Calculated properties

tetragonal Zn2CdSb2P4 (P-42m, no. 111), Cu on the Cd site (Cu_Cd), site fraction 1/4 by r²SCAN => electronic density of states near the Fermi level (within about 0.4 eV) 0.233 states/eV per atom
orthorhombic Al3InPAs2Sb (Pmm2, no. 25) by PBE => electron effective mass 0.10 m_e
trigonal TaNbC2(10-10) (P-3m1, no. 164), 13.5-Å-thick slab by PBEsol => work function φ 4.7 eV
SrAgAu4 (Cmmm) by PET-OMAD-S (machine-learned potential) => formation energy -0.4 eV per atom
CdHgZn2S4 (P3m1) by PBE+D4 => calculated energy gap 0.7 eV
tetragonal K2CdSiSe4(100) (I-4, no. 82), 7.5-Å-thick slab by PBE => surface formation energy 0.2 J m-2
orthorhombic TiIrO4 (Cmmm, no. 65) by PBE => electronic density of states near the Fermi level (within about 0.4 eV) 0.380 states/eV per atom
HfZrO4 (P21), (001) surface, 10.5 Å film by AM05 => surface formation energy 2.6 J m-2
cubic technetium (Tc) (Fm-3m, no. 225), (001) surface, 7.7-Å-thick slab by PBE+rVV10L (remark: doubtful: it includes the strain energy of another functional's geometry) => surface formation energy 3.4 J m-2
AuO2 (I41/amd) by PBEsol => electronic density of states near the Fermi level (within about 0.2 eV) 0.388 states/eV per atom
monoclinic Al2AsSb (Cm, no. 8) by MACE-MPA-0+D3(BJ) (machine-learned potential) => bulk modulus K 70 GPa
rhombohedral Nb2Cd3SbP3 (R3m, no. 160) by LAK => electronic density of states near the Fermi level (within about 0.4 eV) 0.570 states/eV per atom
trigonal TiSiC2(11-20) (P3m1, no. 156), 8.1-Å-thick slab by HSEsol => calculated energy gap 1.8 eV
monoclinic yttrium orthoniobate (YNbO4) (P2/c, no. 13), (001) surface, 10.5-Å-thick slab by PBE => EA 3.8 eV
monoclinic Ru2GeSi (P21, no. 4), Co on the Ru site (Co_Ru) (next to 3 Ge, 6 Ru and 4 Si), site fraction 1/16 by PBE => substitutional energy 0.4 eV
CsCl-type ScAg by PBE => formation energy -0.3 eV per atom; vs measured: formation enthalpy = -52.5 kJ/mol
trigonal SiGe5C6 (P31m, no. 157) by revPBE (remark: doubtful: it includes the strain energy of another functional's geometry) => formation energy 0.5 eV per atom
hexagonal GeSb2Te4 (R-3m), (10-11) surface, 7.5 Å film by PBE => surface formation energy 0.2 J m-2
monoclinic SnZrGe2Si2N8 (Pm, no. 6), B on the Ge site (B_Ge) (site 1 of 2), site fraction 1/6 by SevenNet-l3i5 (machine-learned potential) => substitutional energy 0.6 eV
Ge2SiC (P3m1), Sb substituting for Ge (next to 1 C), 1 in 18 by PBE => substitutional energy 1.5 eV
hexagonal WOSe (P-6m2, no. 187) by rev-vdW-DF2 => bulk modulus K 74 GPa
hcp rhenium(11-20), 6.9-Å-thick slab by PBEsol => surface formation energy 3.6 J m-2
SnBiSbSe4 (R3m), sheet, 2 layers by PBE0 (remark: doubtful) => EA 4.7 eV
monoclinic In4S3Te3 (Cm, no. 8) by PET-OMat-S+D3(BJ) (machine-learned potential) => bulk modulus K 28 GPa
CoGa, (110)-cut slab, thickness ≈ 12 Å by PBE => unit-cell parameter a 2.891 Å, unit-cell parameter b 4.088 Å, mean nearest-neighbour (NN) spacing 2.457 Å, thickness between the outermost atoms 10.56 Å
trigonal iron trichloride (FeCl3) (P312, no. 149), nanosheet, 2-layer stack by PBEsol => maximum local spin moment 3.901 μ_B
zircon-type gadolinium orthovanadate(110), 7.7-Å-thick slab by CHGNet 0.3.0 (machine-learned potential) => surface formation energy 0.6 J m-2
Heusler LiAg2Sn (Fm-3m), In substituting for Sn, 1 in 8 by r²SCAN => unit-cell parameter a 6.615 Å, ⟨d_NN⟩ (dopant site, 8-fold coordination) 2.847 Å, ΔV/V (per-atom volumes) -0.367 %
monoclinic AlIn5PAs5 (Pm, no. 6) by HSEsol => calculated energy gap 0.7 eV
4H-carborundum, B on the C site (B_C) (site 2 of 2), site fraction 1/16 by PBEsol (remark: doubtful) => substitutional energy 2.1 eV
fcc elemental ruthenium(111), 13.2-Å-thick slab by r²SCAN => work function φ 5.0 eV; vs measured: Ru (hcp, P63/mmc): work function = 4.52 eV (photoelectric)
monoclinic ZrVNi4(100) (C2/m, no. 12), 11.7-Å-thick slab by LDA => electronic density of states near the Fermi level (within about 0.2 eV) 0.795 states/eV per atom